NaMn(CN)3 (R-3): calculated and measured properties

Volume
- calculated, r2SCAN: 14.54 Å³/atom
- expt.: 15.21 Å³/atom (300 K, diffraction)